First-principles data

Compound & Space group & Case & Functional & Result & expt. \\
\hline
galena (lead(II) sulfide) & Fm$\bar{3}$m, No. 225 & - & r2SCAN+rVV10 & computed energy gap 0.6 eV & band gap 0.41 eV (bulk) \\
Mo$_{2}$Zn$_{3}$O$_{9}$ & P2$_{1}$/m, No. 11 & Bi$_\text{Mo}$ (site 2 of 2), site fraction 1/4 & HSE & computed largest spacing between adjacent energy levels near the Fermi level 1.968 eV; computed gap between the highest occupied and lowest unoccupied levels 0.662 eV; net μ$_{spin}$ per cell 1 Bohr magnetons; maximum spin magnetic moment on a single atom 0.316 Bohr magnetons & - \\
ordered Ba$_{2}$InTe$_{0.5}$Se$_{3.5}$ & P1, No. 1 & - & PET-OMAD-S (machine-learned potential) & θ$_{D}$ from the mean sound velocity 169.6 K & - \\
h-gallium(II) telluride & - & Ir$_\text{Te}$, site fraction 1/16 & HSE06+D3(BJ) & computed largest spacing between adjacent energy levels near the Fermi level 0.835 eV; computed gap between the highest occupied and lowest unoccupied levels 0.000 eV & GaTe (P63/mmc): smallest direct gap 1.45 eV (film, optical transmission) \\
BaTeSe$_{2}$ & C2/c, No. 15 & (001) slab, slab thickness = 14.4 Å & GGA-PBEsol & specific surface energy 0.3 J/m^2 & - \\
Y2Pt4InGa3 & P-4m2 & - & MS-PBEl & density of electronic states g(E) within roughly 0.4 eV on either side of the Fermi level 0.474 states/eV per atom & - \\
Ag3ZnIn3 & P63/mmc & (0001) surface, 4.5 Å film & HSE & vacuum work function 3.8 eV & - \\
AuPt$_{2}$Sc$_{3}$ & P4/mmm, No. 123 & neutral Au$_\text{Sc}$ (8-fold site), 24-atom supercell & OFR2 & density of electronic states g(E) within roughly 0.4 eV on either side of the Fermi level 0.548 states/eV per atom & - \\